We ran HSE06 hybrid DFT on CaTe (calcium monotelluride) [P6$_{3}$/mmc] and found that its calculated E$_{g}$ (direct) is 3.19 eV.

We ran HSE06 hybrid DFT on PS [P2$_{1}$/c] and found that its calculated E$_{g}$ (direct) is 3.30 eV.

When HfTi$_{2}$O$_{6}$ [Fddd] is calculated with HSE06 hybrid DFT, the calculated E$_{g}$ (direct) is 4.07 eV.

When Cs$_{2}$MgTe$_{2}$ [Ibam] is calculated with HSE06 hybrid DFT, the calculated E$_{g}$ (direct) is 3.38 eV and the calculated electronic band gap E$_{g}$ with SOC included is 3.08 eV.

We ran HSEsol on Au$_{7}$In$_{8}$SbSe$_{16}$ [Pm] and found that its calculated E$_{g}$ (direct) is 1.84 eV, its calculated electronic band gap E$_{g}$ with SOC included is 1.65 eV, its mass density is 6.57 g/cc and its E$_{compound}$ − E$_{competing}$ phases is 41 meV atom⁻¹.

When K$_{6}$Si$_{2}$H$_{5}$S$_{4}$Cl [I4] is calculated with HSE06 hybrid DFT, the calculated E$_{g}$ (direct) is 4.84 eV, the mass density is 1.78 g/cc and the E$_{compound}$ − E$_{competing}$ phases is 23 meV atom⁻¹.

We ran HSE06 hybrid DFT on yttrium gallium garnet (YGG) and found that its calculated E$_{g}$ (direct) is 5.35 eV. In experiments on it, the band gap is 6.6 eV (garnet, 298 K).

We ran HSEsol on CdZnBe$_{3}$S$_{5}$ [P2$_{1}$] and found that its calculated E$_{g}$ (direct) is 4.38 eV, its mass density is 3.61 g/cc and its E$_{compound}$ − E$_{competing}$ phases is 34 meV atom⁻¹.

We ran r2SCAN+rVV10 on ZnAl$_{6}$As$_{4}$Se$_{2}$S$_{2}$ [I-4m2] and found that its calculated E$_{g}$ (direct) is 1.88 eV.

When GaAl4N5 [R3m] is calculated with r2SCAN+rVV10, the calculated E$_{g}$ (direct) is 3.87 eV.

When AgGaSeS [Cc] is calculated with HSE06 hybrid DFT, the calculated E$_{g}$ (direct) is 1.78 eV, the mass density is 5.13 g/cc and the E$_{compound}$ − E$_{competing}$ phases is 4 meV atom⁻¹. As measured, AgGaSeS (alloy, I-42d) has a band gap of 2.33 eV (nanostructure, UV-vis absorption edge extrapolation).

We ran HSE06 hybrid DFT on BiInO$_{3}$ (bismuth indate) [Pnma] and found that its calculated E$_{g}$ (direct) is 3.24 eV.

We ran HSE06 hybrid DFT on La4Ti3O12 [P21/c] and found that its calculated E$_{g}$ (direct) is 4.48 eV. In experiments on La4Ti3O12 (R-3), the band gap is 3.95 eV (powder, diffuse reflectance onset).

We ran HSE06 hybrid DFT on Mg$_{2}$SiO$_{4}$ (dimagnesium silicate) [R-3] and found that its calculated E$_{g}$ (direct) is 6.11 eV, its mass density is 2.68 g/cc and its E$_{compound}$ − E$_{competing}$ phases is 22 meV atom⁻¹. Measurements on Mg2SiO4 (forsterite, Pnma) find a band gap of 8.7 eV (300 K, normal-incidence specular reflectance). Measurements on Mg2SiO4 (olivine, Pnma) find a density of 3.22 g/cm³.

When GaNb$_{3}$O$_{6}$ [P6$_{3}$/mcm] is calculated with r2SCAN meta-GGA, the calculated E$_{g}$ (direct) is 1.44 eV.

We ran HSE06 hybrid DFT on Cu$_{2}$GaAlO$_{4}$ [P-3m1] and found that its calculated E$_{g}$ (direct) is 3.90 eV and its calculated electronic band gap E$_{g}$ with SOC included is 2.86 eV. Experiment gives CuAl0.5Ga0.5O2 (alloy, R-3m) a band gap of 2.84 eV (optical absorption).